Simulation summary

r2SCAN run on RhAsTe (P21/c), (010) surface, 12.3 Å film finished: E_vac − E_CBM = 4.78 eV
r2SCAN run on Pd₂Au₂Bi (P4/mbm, No. 127), (100) facet, d_slab = 7.2 Å finished: DOS within ~0.2 eV of EF = 0.397 states/eV per atom
HSEsol run on Cu2SiS3 (Cmc21) finished: calculated Eg (direct) = 2.717 eV [experimental value: Cu2SiS3 (Cc): band gap 2.56 eV (powder)]
HSE06 run on Y5ScAl4 (P4/mmm), (110) surface, 10.1 Å film finished: electron work function = 3.37 eV
PET-OMat-S+D3(BJ) (machine-learned potential) run on MgGeSb2 (I-42d) finished: V/N = 31.1 Å³ per atom
PET-OMat-S (machine-learned potential) run on SnGeSSe (Pmmn, No. 59) finished: minimum optical phonon frequency ω_min at the Γ point (imaginary modes negative) = -73.92 cm^-1
PBEsol run on V3Mo2Cr4 (P-3m1), (10-10) surface, 7.2 Å film finished: electron work function = 4.14 eV
r2SCAN run on L12 FePd₃, substitutional Ag on the Fe site (Ag_Fe), 1 of 8 replaced (remark: doubtful) finished: M_tot per cell = 30.66 Bohr magnetons
r2SCAN+D3(BJ) run on O1-NiO2 (P-3m1) finished: calculated widest band gap in the vicinity of the Fermi level = 1.196 eV, calculated E_LUMO − E_HOMO = 1.196 eV
SevenNet-0 (machine-learned potential) run on MgV₂Ir₃ (P4/mmm, No. 123) finished: minimum optical phonon frequency ω_min at the Γ point (imaginary modes negative) = 62.06 cm^-1
HSE06 run on NaLiCO3 (P-62m), N substituting for O (5-fold site), 1 in 18 finished: cell parameter a = 8.305 angstrom, c-axis lattice parameter = 3.391 angstrom, mean distance between the dopant and the closest atom = 1.307 angstrom, ΔV/V (per-atom volumes) = 0.789 %
PET-OMAD-S (machine-learned potential) run on Ca₂Cu₄GeAs₃ (P-4m2, No. 115), neutral As-on-Cu antisite defect (As_Cu) (site 1 of 3), 30-atom host supercell, chemical potentials taken from the elemental phases finished: ΔEf = 1.87 eV
HSEsol run on BaZn₂Al₄Ga (Immm, No. 71) finished: DOS within ~0.4 eV of EF = 0.232 states/eV per atom
PBEsol run on Ti₃MoCo₂Si₃ (Amm2, No. 38), (010) facet, d_slab = 5.4 Å finished: calculated energy band gap = 0.00 eV
r2SCAN+rVV10 run on W₂MoS₄Te₂ (Cm, No. 8), atomically thin sheet, 2 ML (remark: doubtful) finished: VBM depth below vacuum = 3.87 eV
HISS run on ZrSn3Se8 (P2/m) finished: calculated energy band gap = 1.08 eV
PET-MAD-S 1.6 (machine-learned potential) run on La4AgZn2Al (R-3m), (10-10) surface, 4.6 Å film finished: surface energy σ = 0.89 J/m²
r2SCAN run on MnCoP₆ (C2/m, No. 12) finished: cell parameter a = 10.99 angstrom, cell length b = 7.777 angstrom, c-axis lattice parameter = 7.842 angstrom
MACE-MPA-0 (machine-learned potential) run on Y₃Ir₂Pd (Cmmm, No. 65), neutral Pd-on-Ir antisite defect (Pd_Ir), 24-atom host supercell, chemical potentials taken from the elemental phases finished: ΔEf = -0.26 eV
r2SCAN+rVV10 run on SrGe₂P₂ (R-3m, No. 166), atomically thin sheet, 2 ML finished: mean nearest-neighbour (NN) spacing = 2.610 angstrom, geometric thickness (center to center of the outermost atoms) = 14.96 angstrom, average interlayer spacing = 8.470 angstrom
HSEsol run on CuSn4 (P4/nbm), (101) surface, 4.3 Å film finished: electron work function = 4.47 eV
HISS+SOC run on In₄AlP₂Sb₃ (Imm2, No. 44), (010) facet, d_slab = 8.8 Å finished: calculated energy band gap = 1.21 eV
PBEsol run on In₃P₂Sb (Cmc2₁, No. 36), (110) facet, d_slab = 12.7 Å finished: VBM depth below vacuum = 5.02 eV
HSEsol run on BaAg₄Sb₂ (P4₂/mnm, No. 136) finished: DOS within ~0.4 eV of EF = 0.173 states/eV per atom
PET-OMat-S+D3(BJ) (machine-learned potential) run on InGa₅TeSe₅ (Cm, No. 8) finished: isotropic shear modulus μ (Hill approximation) = 16.03 GPa, Hill-averaged Young's modulus = 40.24 GPa, VRH Poisson's ratio = 0.256
r2SCAN run on RhCu₅Al₆ (Cmmm, No. 65), (010) facet, d_slab = 18.9 Å finished: DOS within ~0.2 eV of EF = 0.226 states/eV per atom
LDA run on gersdorffite (NiAsS) (P2₁3, No. 198), neutral Ni-on-As antisite defect (Ni_As), 24-atom host supercell, chemical potentials taken from the elemental phases (remark: doubtful: it includes the strain energy of another functional's geometry) finished: ΔEf = 2.05 eV
SOGGA11 run on Hf₃TaSe₈ (P-3m1, No. 164), neutral Hf interstitial (Hfᵢ), 36-atom host supercell, chemical potentials taken from the elemental phases (remark: doubtful: it includes the strain energy of another functional's geometry) finished: ΔEf = -1.45 eV
TM run on Hf₃TiMo₂C₄N₂ (C2, No. 5) finished: enthalpy of formation = -0.97 eV atom⁻¹
HSE06 run on Rb₂PdBr₄Cl₂ (I4/mmm, No. 139), (101) facet, d_slab = 5.9 Å finished: mean nearest-neighbour (NN) spacing = 2.622 angstrom, slab thickness between the outermost nuclei = 2.974 angstrom, smallest interatomic separation = 2.322 angstrom
PET-OMat-S (machine-learned potential) run on orthorhombic PdSi, (110) facet, d_slab = 4.4 Å finished: surface energy σ = 1.23 J/m²
PBEsol run on Mn₃P, (001) thin film, ~9 Å thick, outermost Mn replaced by Fe (remark: doubtful) finished: mean nearest-neighbour (NN) spacing = 2.270 angstrom, geometric thickness (center to center of the outermost atoms) = 7.041 angstrom, substituent–host nearest-neighbor distance in the film = 2.288 angstrom